{"compound": "Ga₅P₂As₃", "space_group": "R3m", "method": "GFN1-xTB (tight binding)", "cell volume per atom [Å^3/atom]": 23.3}
{"compound": "zinc germanium nitride (ZnGeN₂)", "space_group": "R3m", "method": "vdW-DF2", "cell volume per atom [Å^3/atom]": 12.8, "experiment": "ZnGeN2 (Pna21): volume 11.40 Å³/atom (diffraction)"}
{"compound": "CaCu₂SiO₄", "space_group": "I-42m", "method": "GGA-PBEsol", "cell volume per atom [Å^3/atom]": 11.6}
{"compound": "MgBiSbF₈", "space_group": "Cm", "method": "vdW-DF2", "cell volume per atom [Å^3/atom]": 14.9}
{"compound": "TiSiC₂", "space_group": "P-4m2", "system": "at 1.5 GPa", "method": "GGA-PBEsol", "cell volume per atom [Å^3/atom]": 11.5}
{"compound": "Nb₄B₂SnS", "space_group": "P-6m2", "method": "SOGGA", "cell volume per atom [Å^3/atom]": 14.8}
{"compound": "beryllium oxide (BeO)", "space_group": "I4/m", "method": "MS1", "cell volume per atom [Å^3/atom]": 8.0, "experiment": "BeO (P63mc): volume 6.90 Å³/atom (diffraction)"}
{"compound": "MoIr₂", "space_group": "Cmcm", "method": "r²SCAN", "cell volume per atom [Å^3/atom]": 14.5}
{"compound": "Sr₂AgZn", "space_group": "P4/mmm", "method": "r²SCAN", "cell volume per atom [Å^3/atom]": 29.6}
{"compound": "Al2TeS", "space_group": "C2/m", "method": "HSE06+D3(BJ)", "cell volume per atom [Å^3/atom]": 25.3}
{"compound": "Ga2BiSbO8", "space_group": "Cmmm", "method": "r²SCAN+D4", "cell volume per atom [Å^3/atom]": 11.1}
{"compound": "SrAg₂GeS₂Se₂", "space_group": "C2", "method": "r²SCAN+rVV10", "cell volume per atom [Å^3/atom]": 23.6}
{"compound": "GaAlAsN", "space_group": "R3m", "method": "GGA-PBEsol", "cell volume per atom [Å^3/atom]": 16.2}
{"compound": "Ag2ScGaSSe3", "space_group": "P1", "method": "SevenNet-l3i5 (machine-learned potential)", "cell volume per atom [Å^3/atom]": 26.3}
{"compound": "Mg₂Zn₃Se₃Te₂", "space_group": "R3m", "method": "HSE", "cell volume per atom [Å^3/atom]": 26.9}
{"compound": "rhombohedral yttrium oxyfluoride", "space_group": "R-3m", "method": "GGA-PBEsol", "cell volume per atom [Å^3/atom]": 12.9, "experiment": "volume 13.10 Å³/atom (diffraction)"}